## PbSnSSe [P2/m], -1.5% uniaxial deformation along [100]
HSE06 results
mean atomic volume: 26.9 Å3/atom

## double perovskite Sr2AlNbO6, +3% uniaxial deformation along [111]
r2SCAN+D3(BJ)+SOC results
mean atomic volume: 11.9 Å3/atom

## Al4PAsSb2 [I-42m]
PBEsol+D3(BJ) results
remark: doubtful: it includes the strain energy of another functional's geometry
enthalpy of formation: -0.19 eV/atom

## Ni5GeGa [P4/mmm]
HSE06 results
mean atomic volume: 12.0 Å3/atom

## CuCN2 [Cmcm], using the NiCN2 cell parameters
r²SCAN results
remark: doubtful: a missing or small moment may come from starting with too little spin, or none
density of states N(E) averaged over approximately E_F ± 0.4 eV: 0.533 states/eV per atom

## D019 Fe3Sn [P6_3/mmc], (0001) biaxial strain, ε = +2.4%
HSE12s results
calculated bandgap: 0.00 eV

## Zn3SnO [Pm-3m]
PBEsol results
lowest zone-center optical phonon frequency (negative if imaginary): -133.7 cm^-1

## tiemannite (HgSe), (110) biaxial strain, ε = +1%
Stillinger-Weber (force field) results
mean atomic volume: 28.4 Å3/atom
measured: unstrained HgSe (F-43m): volume = 28.15 Å³/atom (diffraction)

## MoPtAl2 [P4/mmm]
r2SCAN-L results
density of states N(E) averaged over approximately E_F ± 0.2 eV: 0.691 states/eV per atom
mean Fermi velocity ⟨v_F⟩: 3.327 10⁵ m/s

## BaCu2Sn2 [C2/m]
SG4 results
mean atomic volume: 23.1 Å3/atom

## Na2AlF5 [P4/mmm]
sX-LDA results
calculated bandgap: 8.60 eV

## TaMoRu3Ag3 [P-6m2]
rev-vdW-DF2 results
enthalpy of formation: 0.29 eV/atom